Computed values

| formula | space group | system | experiment | functional | result |
|---|---|---|---|---|---|
| Sc2Nb2N | P4/nmm, No. 129 | - | - | DFT (r2SCAN) | total magnetic moment per atom 0.00 μB/atom |
| RhSiSe | P213 | - | - | r2SCAN+rVV10 | enthalpy of formation -0.41 eV/atom |
| SrZnO2 | P3m1, No. 156 | - | - | HSE06 with spin-orbit coupling where it matters, over all directions | average electron effective mass 0.35 m₀ |
| ringwoodite (Mg2SiO4) | - | - | volume 9.36 Å³/atom (diffraction) | DFT (r2SCAN) | volume per atom 9.4 A^3/atom |
| HfGeBr6 | R3, No. 146 | - | - | DFT (r2SCAN) | total magnetic moment per atom 0.00 μB/atom |
| CoAl(BO3)2 | R-3, No. 148 | - | - | DFT (r2SCAN) | bulk modulus B 233 GPa |
| Li2Ti3Pt2AuIn3 | I-4m2 | - | - | HSEsol | theoretical Eg 1.10 eV |
| LiSr6Ga6TaO18 | R-3, No. 148 | - | - | DFT (r2SCAN) | bulk modulus B 51 GPa |
| CsAu | Fm-3m | - | - | r2SCAN+rVV10 | shear elastic modulus 4 GPa; Young's modulus E 11 GPa |
| LiNb(BO3)2 | R-3, No. 148 | - | - | r2SCANh, of the electrons alone, at long wavelengths | refractive index anisotropy (Δn) 0.242; index of refraction (n) 1.913 |
| Cd2SnP2Se | I-4m2, No. 119 | - | - | DFT (r2SCAN) | bulk modulus B 60 GPa |
| LaPtGe2 | Immm | - | - | DFT (r2SCAN) | volume per atom 20.9 A^3/atom |
| Ac2MgIn | Fm-3m, No. 225 | spin-orbit: if heavy | - | the bands' velocities (r2SCAN, with PBEsol's spin-orbit correction) | Drude plasma frequency from r2SCAN, SOC-corrected where applicable 2.57 eV |
| Nd2CuO4 | Cmce, No. 64 | - | Nd2CuO4 (tetragonal, I4/mmm): density 7.3 g/cm³ | r2SCAN+U | density ρ 7.52 g cm⁻³; decomposition energy ΔEd (compound minus competing phases) 43 meV per atom |
| V4C3 | R-3m, No. 166 | (10-14) surface plane | - | DFT (r2SCAN) | surface energy σ 2.38 J m⁻² |
| Pd8Zn9 | Immm, No. 71 | - | - | DFT (r2SCAN) | enthalpy of formation -0.56 eV/atom |
| La3Co2Ga3O12 | Ia-3d, No. 230 | - | - | DFT (r2SCAN) | shear elastic modulus 77 GPa; Young's modulus E 200 GPa |
| YRu3B2 | P6/mmm, No. 191 | (11-21) surface plane | - | r2SCAN+rVV10 | WF 4.16 eV |
| NaZn4AuSc2O8 | R-3m, No. 166 | - | - | DFT (PBEsol) | enthalpy of formation -2.02 eV/atom |
| Ni3GeTe2 | P6_3/mmc, No. 194 | - | density 7.89 g/cm³ (hexagonal, X-ray density) | r2SCAN+rVV10 | density ρ 7.70 g cm⁻³; decomposition energy ΔEd (compound minus competing phases) 6 meV per atom; cohesive energy 4.22 eV/atom; total density of states (TDOS) at EF 0.56 per eV per atom |
| Pd6SiSb2 | P-62m, No. 189 | - | - | r2SCAN, from the optical spectrum | intraband plasma energy ħω_p 4.23 eV |
| CoNiPt | P3_112, No. 151 | - | - | DFT (r2SCAN) | total magnetic moment per atom 1.02 μB/atom |
| BaTe3O8 | P4_2/m, No. 84 | - | - | DD-RSH-CAM with spin-orbit coupling | theoretical smallest vertical gap relative to the band gap Eg, both from DD-RSH-CAM 0.03 eV |
| BN | Pm-3n, No. 223 | - | BN (hexagonal, P63/mmc): band gap 6.0 eV (direct) | GW (G₀W₀@r2SCAN) | theoretical Eg 4.27 eV |